PET-OMat-S (machine-learned potential) predicts that VMoPtNi (space group Pmmm) has a lowest ω_opt(Γ) (< 0 if imaginary) of 115.2 1/cm.
HSE predicts that YMoPb (space group P4/nmm) has a theoretical E_gap of 0.0 eV.
HSE predicts that PbBi2SnO6 (space group R3) has a theoretical E_gap of 3.4 eV.
LDA gives Cs2CdS2 (space group Ibam) (ε_biax = -0.8% in the (010) plane) a strain energy per atom of 0.653 meV/atom and an average in-plane normal stress (+ tensile, − compressive) of -0.406 GPa.
GGA-PBEsol gives V2CSi (space group Pmn2_1) a ρ(300 K) of 34 μΩ cm.
r²SCAN gives Nb2Ni3Pt (space group C2) a vt (polycrystal) of 2.526 km/s and a Debye temperature from elastic wave velocities of 354.0 K.
r2SCAN+SOC predicts that MgV3N (space group Pm-3m) has a cell volume per atom of 13 Å3/atom.
PBEsol+DMFT gives CrGaS3 (space group Cmc21) a theoretical E_gap of 1.4 eV.
Experimentally, unstrained MnNi3 (Pm-3m) has an ordered moment of 3.2 μB (for Mn, ordered alloy). MVS gives Cu3Au-type MnNi3 (uniaxial [110] strain of +1%) a density of states within about 0.2 eV of the Fermi energy of 0.726 states/eV per atom, a ⟨vF⟩ of 3.523 10⁵ m/s, a spin polarization near EF of -56.87 % and a largest atomic spin magnetic moment of 3.564 μB.
Experimentally, Si (P63/mmc) has a highest zone-centre phonon of 516 cm⁻¹ (4-layer polytype, powder, Raman at room temperature). r²SCAN predicts that hexagonal diamond elemental silicon (remark: without LO-TO splitting) has a highest Γ-point phonon frequency of 514 1/cm.
SOGGA11 gives ZnBiO2I (space group I4mm) (remark: doubtful: it relaxed to a cell whose proportions differ from the given one's by over 8%) a cell volume per atom of 25 Å3/atom.
Stillinger-Weber (force field) predicts that ordered Cd0.25Hg0.75Te0.25S0.25Se0.5 (space group Amm2) has a cell volume per atom of 29 Å3/atom.
r²SCAN gives HfTiSi2C4 (space group P3m1) a static εr of 16.
HSE predicts that DyCu3Ga2 (space group P6/mmm) has a theoretical E_gap of 0.0 eV.
PET-MAD-S 1.6 (machine-learned potential) gives Cs2KRhCl6 (space group Fm-3m) an aggregate compressional wave velocity VP of 3.311 km/s, a vt (polycrystal) of 1.901 km/s and a Debye temperature from elastic wave velocities of 202.2 K.
BEEF-vdW predicts that P2Te2O7 (space group C2/m) has an E_f of -1.1 eV per atom.
GGA-PBEsol gives ordered PbS0.75Te0.25 (space group Cmmm) an E_f of -0.5 eV per atom.
SCAN gives B4CO4 (space group I-4) a cell volume per atom of 7 Å3/atom.
r²SCAN gives NaYSeTe (space group I2_12_12_1) (ε_biax = -1.6% in the (001) plane) a strain energy per atom of 1.775 meV/atom and an average in-plane normal stress (+ tensile, − compressive) of -0.399 GPa.
r²SCAN gives W3V (space group Cmmm) a density of states within about 0.2 eV of the Fermi energy of 0.464 states/eV per atom and a ⟨vF⟩ of 6.085 10⁵ m/s.
GGA-PBEsol predicts that monoclinic copper germanium sulphide (ε_biax = -0.75% in the (001) plane) has a lowest ω_opt(Γ) (< 0 if imaginary) of 66.55 1/cm.
PET-OMat-S (machine-learned potential) predicts that PbGeSn2S3Se (space group Pm) has a cell volume per atom of 26 Å3/atom.
r²SCAN gives MnPtCoNi5 (space group P4/mmm) an E_f of -0.1 eV per atom.
LDA predicts that PbAg2S2 (space group P-3m1) (using the BaAg2S2 cell parameters) (remark: doubtful: the gap is so narrow that the bands may be crossed or inverted) has a theoretical E_gap of 0.1 eV.